DFT results

| Formula | Space group | Case | Functional | Remark | Magnetization M [μB/atom] | measured |
|---|---|---|---|---|---|---|
| cubic PbMoF6 | Fm-3m | - | LDA | - | 0.25 | - |
| MnRhCoGe | F-43m | -2% uniaxial strain along [111] | PBEsol+SOC | - | 1.25 | MnRhCoGe (LiMgPdSn-type (Y-type) cubic Heusler, F-43m): saturation moment per atom = 1.225 μB (5 K, vibrating sample magnetometry up to 50 kOe) |
| Fe2MnNiGe8 | Immm | - | PBEsol | - | 0.08 | - |
| tetragonal Y2Mn3NiSi4 | P-4m2 | - | LDA | - | 0.32 | - |
| tetragonal dicobalt boride | I4/mcm | +1% uniaxial strain along [110] | PBEsol | - | 0.60 | unstrained Co2B (I4/mcm): saturation moment per atom = 0.507 μB (printed per 3d atom) |
| orthorhombic FePd4Au | Pmmm | spins up-down-up-down | PBEsol | - | 0.00 | - |
| trigonal Rh4NiCu | P3m1 | -2.4% uniaxial strain along [0001], other dimensions held | r2SCAN | - | 0.63 | - |
| rhombohedral Mn2NiMoO6 | R3 | at 4 GPa | PBEsol | doubtful | 0.61 | - |
| orthorhombic vanadium dioxide | Cmcm | - | HSE06 | - | 0.33 | - |
| GdNiGe | P63/mmc | - | PBEsol | - | 2.36 | - |
| trigonal Cs2LiVI6 | P-3m1 | - | MS0 | - | 0.20 | - |
| monoclinic CsVSe2 | C2/c | spins ferromagnetic | AM05 | - | 0.10 | - |